With r²SCAN+rVV10, we obtain for an ultrathin sheet of Sn₂O₃ (R3̄, rhombohedral) (2 layers) an average nearest-neighbour interatomic distance of 2.079 Å, a z_max − z_min of the atomic positions of 11.30 Å and an average layer spacing d_avg of 6.883 Å.
Calculations on SrCa7N4H4 (R3m) with HSE yield a theoretical band gap of 2.49 eV.
Experimentally, Sb2AsS2 (C2/m) has a volume of 24.04 Å³/atom (diffraction). Calculations on Sb₂AsS₂ (C2/m, monoclinic) with rVV10 yield an atomic volume of 25.7 Å^3/atom.
With HSE, we obtain for a neutral magnesium vacancy defect in IrMg₂Si₂ (P4/mbm, tetragonal) (40-atom cell) a DOS within ~0.4 eV of EF of 0.179 states/eV per atom.
With SCAN+rVV10, we obtain for Bi₂IBr₅ (P1, triclinic) a ΔHf of -0.88 eV atom⁻¹.
With r²SCAN+SOC, we obtain for a neutral Zn-on-Al antisite (6-fold site) in Y3Zn2Al7 (R-3m) (48-atom cell, from the pure elements) an energy of formation of -0.03 eV.
With BEEF-vdW, we obtain for VNbZrCaO₈ (I4̄m2, tetragonal) a bulk modulus of 128 GPa.
Calculations on the (112̄0) surface plane of AlScY₂O₆ (R3̄, rhombohedral) (8.2 Å film) with GGA-PBEsol yield a surface energy σ of 1.23 J/m^2.
Calculations on neutral antisite nickel on the platinum sublattice in Ni₄PtZr (F4̄3m, cubic) (24-atom cell) with GGA-PBEsol yield a DOS within ~0.4 eV of EF of 1.223 states/eV per atom.
With r²SCAN, we obtain for the (010) surface plane of Au₂KRb (Amm2, orthorhombic) (7.0 Å film) (remark: doubtful: the cells may differ in a second way, such as a distortion that only some of them made, so their differences needn't come from the stated change) a surface energy σ of 0.41 J/m^2.
Experiment gives undoped NbCrSr2O6 (Fm-3m) a band gap of 2.36 eV (diffuse reflectance). With r²SCANh, we obtain for a neutral strontium vacancy defect in NbCrSr₂O₆ (C2/m, monoclinic) (30-atom cell) (remark: not the ground state) a theoretical maximum gap around the Fermi energy of 1.780 eV, a theoretical energy of the lowest unoccupied state relative to the highest occupied state of 0.000 eV, a net μ_spin per cell of 7 μ_B and a highest spin moment of any atom of 2.133 μ_B.
Calculations on an arsenic dopant on a sulfur site (site 2 of 3) in CuY₃SiS₇ (P6₃, hexagonal) (1 in 14) with r²SCAN+rVV10 (remark: doubtful: it includes the strain energy of another functional's geometry) yield a substitution energy E_sub of 3.01 eV.